Calculated properties

- trigonal Ge3S2Se in P-3m1: LDA frequency of the lowest Γ-point optical mode (negative values denote imaginary frequencies) -70.78 cm⁻¹
- HgMn6VO12 in P-1: PBE+U unit cell dimension a 6.518 Å, unit-cell parameter b 6.532 Å, lattice parameter c 6.553 Å
- monoclinic CO6Ti2 in C2: LDA (remark: doubtful) reciprocal of the direction-averaged inverse hole effective mass 3.284 m_e
- monoclinic Cd4SSeTe2 in Pm, [010] axis strained uniaxially by -0.5%: HSE06 calculated Eg (direct) 0.681 eV
- InGa2Al2N5 in Cm, +0.8% uniaxial strain along [001]: PBEsol CBM effective mass 0.20 m_e
- trigonal W2MoReS8 (tungsten molybdenum rhenium sulfide) in P3m1: GFN1-xTB (tight binding) (remark: doubtful: it relaxed to a cell whose proportions differ from the given one's by over 8%) volume per atom 17.3 Å3/atom
- CuIn4 in I4/mmm, +3% uniaxial strain along [100], other dimensions held: RPBE mean density of states in a window of roughly ±0.2 eV centred on EF 0.399 states/eV per atom
- rhombohedral ordered Ga1.5Al0.5O3 in R3, lattice fixed to that of In3AlO6: PBE CBM effective mass 0.20 m_e
- orthorhombic CoPdSi2 (cobalt palladium silicide) in Pmn21: MACE-MPA-0 (machine-learned potential) frequency of the lowest Γ-point optical mode (negative values denote imaginary frequencies) 99.94 cm⁻¹
- rhombohedral AlAsClCu in R3m, (0001) biaxial strain, ε = -1.2%: PBEsol CBM effective mass 0.19 m_e
- AsI3, sheet, +2% biaxial strain in its plane: PET-OMat-S (machine-learned potential) energy relative to the unstrained structure 3.115 meV atom⁻¹, average in-plane stress σ2D (+ tensile, − compressive) 0.414 N/m
- monoclinic ScInAl2N4 (scandium indium aluminum nitride) in P2/m, (001) biaxial strain, ε = +1%: PBE energy relative to the unstrained structure 3.042 meV atom⁻¹, avg. in-plane stress (+ = tension) 4.830 GPa
- trigonal InScAl4N6 (indium scandium aluminum nitride) in P3m1: MACE-MPA-0 (machine-learned potential) formation energy from the elements -1.17 eV/atom
- 1T-NbSe2 in P-3m1, (0001) biaxial strain, ε = -2%: PBE+D3(BJ) mean density of states in a window of roughly ±0.2 eV centred on EF 0.520 states/eV per atom, average band velocity magnitude at EF 5.491 10⁵ m/s, energy relative to the unstrained structure 9.229 meV atom⁻¹, avg. in-plane stress (+ = tension) -3.780 GPa
- monoclinic Ta2TiVC4 (tantalum titanium vanadium carbide) in C2/m, [010] axis strained uniaxially by +2.4%: PBEsol mean density of states in a window of roughly ±0.2 eV centred on EF 0.418 states/eV per atom, energy relative to the unstrained structure 8.748 meV atom⁻¹, longitudinal stress in uniaxial tension (+) or compression (−) 11.65 GPa
- tetragonal Hf5TiN6 (hafnium titanium nitride) in P4/mmm: rVV10 (remark: doubtful: it includes the strain energy of another functional's geometry) formation energy from the elements -1.72 eV/atom
- rhombohedral YSc2In2N5 (yttrium scandium indium nitride) in R-3m, (0001) biaxial strain, ε = -1.5%: PBE volume per atom 12.5 Å3/atom
- monoclinic Hf4Ti3N7 (hafnium titanium nitride) in C2/m, under uniaxial strain of +2% in the [010] direction, other dimensions fixed: r2SCAN mean density of states in a window of roughly ±0.4 eV centred on EF 0.386 states/eV per atom, energy relative to the unstrained structure 6.614 meV atom⁻¹, longitudinal stress in uniaxial tension (+) or compression (−) 9.759 GPa
- monoclinic SnSi2 (tin silicide) in Cm, [100] axis strained uniaxially by +3.6%: PET-OMat-S (machine-learned potential) volume per atom 25.6 Å3/atom
- CdZn2Ga2O6 in R3m: r2SCAN (remark: doubtful: it includes the strain energy of another functional's geometry) formation energy from the elements -1.67 eV/atom
- SiO2 in Ima2, +2% biaxial strain in the (001) plane: RPBE calculated Eg (direct) 5.554 eV [observed: unstrained SiO2 (P42/mnm): optical gap = 8.75 eV (single crystal, 290 K, optical absorption threshold)]
- MnSnO4 in Cmmm: r2SCAN (remark: doubtful: it includes the strain energy of another functional's geometry) formation energy from the elements -1.90 eV/atom
- InGa4AlN6 in P3m1: PBE reciprocal of the direction-averaged inverse hole effective mass 0.576 m_e
- orthorhombic Ca2BiTaO6 (calcium bismuth tantalum oxide) in Pmm2: r²SCAN+rVV10 (remark: doubtful) reciprocal of the direction-averaged inverse hole effective mass 1.213 m_e